{"formula": "MgZrO3", "sg": "R3c", "xc": "evGW0 from r2SCAN", "smallest direct gap from eigenvalue self-consistent GW0 [eV]": 7.56}
{"formula": "trigonal digallium trisulfide", "sg": "No. 164", "xc": "evGW0 from r2SCAN", "smallest direct gap from eigenvalue self-consistent GW0 [eV]": 1.75, "measured": "Ga2S3 (Cc): band gap 3.2 eV"}
{"formula": "K2SnP2S6", "sg": "P-3", "xc": "evGW0 from r2SCAN", "smallest direct gap from eigenvalue self-consistent GW0 [eV]": 1.86}
{"formula": "cubic double perovskite barium zinc tungstate", "xc": "evGW0 from r2SCAN", "smallest direct gap from eigenvalue self-consistent GW0 [eV]": 5.12}
{"formula": "orthorhombic BiCdSe2Br", "sg": "No. 62", "xc": "evGW0 from r2SCAN", "smallest direct gap from eigenvalue self-consistent GW0 [eV]": 2.46}
{"formula": "monoclinic Sr2Mg(BO3)2", "sg": "No. 12", "xc": "evGW0 from r2SCAN", "smallest direct gap from eigenvalue self-consistent GW0 [eV]": 8.30, "measured": "optical gap 7.21 eV (single crystal, UV cut-off edge in transmission)"}
{"formula": "monoclinic Zn2Al2S5", "sg": "No. 5", "xc": "evGW0 from r2SCAN", "smallest direct gap from eigenvalue self-consistent GW0 [eV]": 4.83}
{"formula": "trigonal Mg2Ga2SeS4", "sg": "No. 164", "xc": "evGW0 from r2SCAN", "smallest direct gap from eigenvalue self-consistent GW0 [eV]": 2.37}
{"formula": "trigonal ZnAlON", "sg": "No. 156", "xc": "evGW0 from r2SCAN", "smallest direct gap from eigenvalue self-consistent GW0 [eV]": 4.78}
{"formula": "hexagonal Sr6GaN5", "sg": "No. 193", "xc": "evGW0 from r2SCAN", "smallest direct gap from eigenvalue self-consistent GW0 [eV]": 1.35}
{"formula": "tetragonal MgBeSe2", "sg": "No. 122", "xc": "evGW0 from r2SCAN", "smallest direct gap from eigenvalue self-consistent GW0 [eV]": 4.69}
{"formula": "orthorhombic ZnInON", "sg": "No. 29", "xc": "evGW0 from r2SCAN", "smallest direct gap from eigenvalue self-consistent GW0 [eV]": 1.42}
{"formula": "wolframite-type magnesium wolframate", "sg": "No. 13", "xc": "evGW0 from r2SCAN", "smallest direct gap from eigenvalue self-consistent GW0 [eV]": 5.73, "measured": "band gap 4.06 eV (wolframite, direct, optical absorption)"}
{"formula": "rhombohedral SrAl2As2O7", "sg": "No. 155", "xc": "evGW0 from r2SCAN", "smallest direct gap from eigenvalue self-consistent GW0 [eV]": 7.54}
{"formula": "tetragonal MgHg4Te5", "sg": "No. 82", "xc": "evGW0 from r2SCAN", "smallest direct gap from eigenvalue self-consistent GW0 [eV]": 0.67}
{"formula": "MgZrN2", "sg": "I41/amd", "xc": "evGW0 from r2SCAN", "smallest direct gap from eigenvalue self-consistent GW0 [eV]": 1.73}